Calculated properties

crystal  space group  case  measured  theory  remark  mean atomic volume [Å3/atom]
orthorhombic TaTiGe2  Pmmm  -  -  BLYP  -  17.7
monoclinic Hg4S2SeTe  Cm  -  -  r²SCAN+D4+SOC  -  28.4
tetragonal CdAg2Se4  I41/a  at p = 4 GPa  -  HSE06 hybrid DFT  doubtful: the cell's symmetry or starting geometry may have kept it from a lower structure  21.6
InSnAs  F-43m  -  -  HSE06 hybrid DFT  -  28.8
PtZnAg2  P-6m2  -  -  DFT (PBEsol)  -  15.4
tetragonal PtRh2W3  P4/mmm  -  -  r²SCAN+SOC  -  14.8
WTe2  P-6m2  -  -  rVV10  -  28.9
monoclinic InCaO2Cl  C2/m  -  -  DFT-LDA  -  17.4
trirutile-type Bi2MgO6  -  -  -  PET-OMat-S (machine-learned potential)  -  13.4
Mg4S2SeTe  Amm2  -  -  DFT (PBEsol)  -  25.9
cubic In6Zr  Fm-3m  -  -  WC  -  24.5
L10 VIr  P4/mmm  -0.5% biaxial strain in the (100) plane  unstrained VIr (P4/mmm): volume 13.79 Å³/atom (diffraction)  HSE06 hybrid DFT  -  13.4
Ba3PtAu2P3  R32  -  -  r2SCAN meta-GGA  -  25.3
tetragonal Hf2O  P42/mnm  -  -  DFT (PBEsol)  -  15.1
tetragonal AlWMoTi3  I4/mmm  -  -  EAM (force field)  doubtful: it relaxed to a cell whose proportions differ from the given one's by over 8%  16.9
tetragonal MoTiN2  I41/amd  -  -  DFT (PBEsol)  -  9.6